{"formula": "Hf2TaMo3", "sg": "No. 35", "xc": "GGA-PBEsol", "bulk modulus B0 [GPa]": 182}
{"formula": "Rh2LiSi2", "sg": "No. 127", "xc": "HSE06 hybrid DFT", "electronic DOS in a window of about ±0.2 eV centered on the Fermi energy [states/eV per atom]": 0.173}
{"formula": "Ge5Si2C", "sg": "No. 156", "xc": "GFN1-xTB (tight binding)", "remark": "without LO-TO splitting", "top zone-centre optical mode [cm⁻¹]": 693}
{"formula": "Sr2HfS4", "sg": "No. 55", "xc": "r2SCAN meta-GGA", "remark": "without LO-TO splitting", "top zone-centre optical mode [cm⁻¹]": 337}
{"formula": "CrFeCoGa", "sg": "F-43m", "case": "on the lattice of CrFeCoSi", "xc": "r2SCAN meta-GGA", "remark": "doubtful: the cells may be in different spin or electronic states, so their differences needn't come from the stated change", "magnetic moment [μB/atom]": 1.76, "measured": "unstrained CrFeCoGa (cubic quaternary Heusler, LiMgPdSn type, F-43m): saturation moment per atom = 0.5175 μB (8 K, magnetisation isotherm)"}
{"formula": "PbCd5Te2S4", "sg": "P1", "xc": "GGA-PBEsol", "bulk modulus B0 [GPa]": 38}
{"formula": "Ca2In2S5", "sg": "No. 164", "case": "biaxially strained by +0.8% in the (0001) plane", "xc": "PET-MAD-S 1.6+D3(BJ) (machine-learned potential)", "energy difference ΔE with respect to the unstrained lattice [meV atom⁻¹]": 0.985, "average in-plane stress (tensile positive) [GPa]": 0.784}
{"formula": "InN (indium nitride)", "sg": "No. 216", "case": "ε_[111] = +1.2%, uniaxial", "xc": "PBEsol on HSE06 bands + SOC", "remark": "doubtful", "directionally averaged hole mobility at 300 K [cm²/(V s)]": 111.4, "hole mobility parallel to the applied stress at 300 K [cm²/(V s)]": 58.71, "mean hole mobility transverse to the applied stress at 300 K [cm²/(V s)]": 137.8, "measured": "unstrained InN (wurtzite, P63mc): hole mobility = 30 cm²/(V s) (300 K)"}
{"formula": "TaIr2In", "sg": "No. 139", "xc": "HISS", "electronic DOS in a window of about ±0.2 eV centered on the Fermi energy [states/eV per atom]": 0.072}
{"formula": "MgScInGa", "sg": "Pmmm", "xc": "GGA-PBEsol", "electron-phonon resistivity at 300 K [μΩ·cm]": 9.4}
{"formula": "B4NP2As", "sg": "No. 8", "xc": "MACE-MPA-0 (machine-learned potential)", "modulus of rigidity (Hill average) [GPa]": 100.2, "Hill Young's modulus EH [GPa]": 252.5, "isotropic Poisson ratio (VRH)": 0.259, "empirically predicted hardness HV [GPa]": 15.14, "longitudinal acoustic velocity (polycrystalline average) [km s⁻¹]": 9.099, "transverse sound velocity vt of the polycrystalline aggregate [km s⁻¹]": 5.186}
{"formula": "Ba2LaZrO6", "sg": "No. 12", "case": "ε_[010] = -1.6%, uniaxial", "xc": "r2SCAN meta-GGA", "lowest Γ-point phonon frequency excluding acoustic modes (imaginary reported as negative) [cm⁻¹]": 71.69}
{"formula": "CsCl-type iron monosilicide", "case": "biaxially strained by +2% in the (110) plane", "xc": "HSE12s", "volume [Å³ per atom]": 10.0}
{"formula": "Na2LiSb", "sg": "No. 216", "xc": "MACE-MPA-0 (machine-learned potential)", "modulus of rigidity (Hill average) [GPa]": 15.01, "Hill Young's modulus EH [GPa]": 38.44, "C11 [GPa]": 40.78, "C12 [GPa]": 23.41, "C44 [GPa]": 21.64, "isotropic Poisson ratio (VRH)": 0.281}
{"formula": "Cu2CdSiS2Se2", "sg": "No. 42", "case": "at 2 GPa", "xc": "r2SCAN meta-GGA", "calculated minimum direct band gap [eV]": 1.207}
{"formula": "HfNiGe", "sg": "No. 186", "xc": "PET-OMat-S (machine-learned potential)", "C44 [GPa]": 99.89, "isotropic Poisson ratio (VRH)": 0.250, "longitudinal acoustic velocity (polycrystalline average) [km s⁻¹]": 4.818, "transverse sound velocity vt of the polycrystalline aggregate [km s⁻¹]": 2.783, "elastic-constant Debye temperature TD [K]": 367.0}